First-principles data

crystal & symmetry & case & theory & average volume per atom [Å³/atom] & observed \\
\hline
ordered Cd$_{0.5}$Zn$_{0.5}$Te & Cm, #8 & +3% biaxial strain parallel to (001) & MACE-MPA-0+D3(BJ) (machine-learned potential) & 33 & - \\
CuAlTe2 & I-42d & - & GGA-PBEsol & 27 & - \\
sodium bismuth sulfide & R-3m, #166 & - & r2SCAN meta-GGA & 24 & - \\
InGaSbAs & Pmm2 & - & GGA-PBE & 30 & - \\
TaVS2Se2 & P3m1 & at 1.5 GPa & PBE+D3(BJ) & 18 & - \\
Al$_{3}$AsNP & P3m1, #156 & - & PET-MAD-S 1.6 (machine-learned potential) & 18 & - \\
Al$_{4}$AsPS$_{3}$ & P-6m2, #187 & - & GGA-PBE & 20 & - \\
AlCNbTi & P-6m2, #187 & +1% biaxial strain parallel to (0001) & TPSS & 14 & - \\
AlN$_{2}$Ni$_{6}$Tl & P4/mmm, #123 & +1.5% biaxial strain parallel to (001) & GGA-PBEsol & 11 & - \\
Eu2Mo3Si4 & P21/c & - & PBE+U & 18 & - \\
AgIn & P4/mmm, #123 & +2% biaxial strain parallel to (110) & DFT-LDA & 20 & - \\
Li2SrTa2Se7 & I4/mmm & - & MACE-MPA-0 (machine-learned potential) & 23 & - \\
Co$_{3}$P$_{2}$Zr & P6/mmm, #191 & - & PET-OMat-S (machine-learned potential) & 12 & - \\
N$_{4}$Nb$_{2}$TaTi & P4/mmm, #123 & - & PET-OMat-S (machine-learned potential) & 11 & - \\
Fe$_{2}$O$_{6}$SrZr & P4/mmm, #123 & at a pressure of 12 GPa & GGA-PBEsol & 10 & - \\
ε-Ti2N & P42/mnm & -1.6% biaxial strain in the (001) plane & r2SCAN meta-GGA & 12 & unstrained Ti2N (P42/mnm): volume = 12.37 Å³/atom (diffraction) \\